Computed values

Calculations on La2FeAlO6 (space group P4/mmm) with PBE+U yield a net magnetic moment μ of 0.49 Bohr magnetons per atom.

Calculations on lithium iron(III) oxide (space group R3m) with r2SCAN+rVV10 (remark: not the ground state) yield a net magnetic moment μ of 1.25 Bohr magnetons per atom.

With r2SCAN, we obtain for β-FeB (space group Pnma) (-0.8% biaxial strain in the (001) plane) a net magnetic moment μ of 0.91 Bohr magnetons per atom. As measured, unstrained FeB (Pnma) has a saturation moment per atom of 0.549 μB (powder, magnetometry).

With PBEsol+U, we obtain for TiVO4 (space group Cmmm) (+1% biaxial strain in the (010) plane) a net magnetic moment μ of 0.17 Bohr magnetons per atom.

Calculations on WMo2VSe8 (space group P-6m2) (+0.5% biaxial strain in the (0001) plane) with r2SCAN+rVV10 yield a net magnetic moment μ of 0.08 Bohr magnetons per atom.

Calculations on Hf3V2S2Se8 (space group P3m1) (+0.8% uniaxial strain along [1-100]) with PBE+D3(BJ) (remark: doubtful: the run may have ended in a false, metastable or unconverged electronic or spin state) yield a net magnetic moment μ of 0.07 Bohr magnetons per atom.

Calculations on Co2PtCu4 (space group R3m) (-3.6% biaxial strain in the (0001) plane) with r2SCAN yield a net magnetic moment μ of 0.55 Bohr magnetons per atom.

With HSE06, we obtain for Pb2ZrRuO6 (space group R3m) (at 8 GPa) a net magnetic moment μ of 0.20 Bohr magnetons per atom.

Calculations on Li2CoNiO4 (space group I-4m2) with PBEsol yield a net magnetic moment μ of 0.13 Bohr magnetons per atom.

Calculations on PbNi3Hf4O12 (space group Pm) with r2SCAN yield a net magnetic moment μ of 0.10 Bohr magnetons per atom.

With WC, we obtain for TiTaCo6 (space group P4/mmm) (+4.5% biaxial strain in the (100) plane) a net magnetic moment μ of 0.55 Bohr magnetons per atom.

Calculations on chromium vanadate (space group I4_1md) (+2.25% shear strain between [100] and [001]) with WC yield a net magnetic moment μ of 0.50 Bohr magnetons per atom.

With PBEsol, we obtain for CoNiSi2 (space group Pmm2) (+4.5% shear strain between [001] and [010]) a net magnetic moment μ of 0.06 Bohr magnetons per atom.

Calculations on FePtPdNi (space group Pmmm) (at 16 GPa) with WC yield a net magnetic moment μ of 1.14 Bohr magnetons per atom.

Calculations on H2InFeO4 (space group Pm) with PBE+U yield a net magnetic moment μ of 0.00 Bohr magnetons per atom.

With WC, we obtain for PtNi2 (space group P21/m) (spins ferromagnetic) a net magnetic moment μ of 0.57 Bohr magnetons per atom.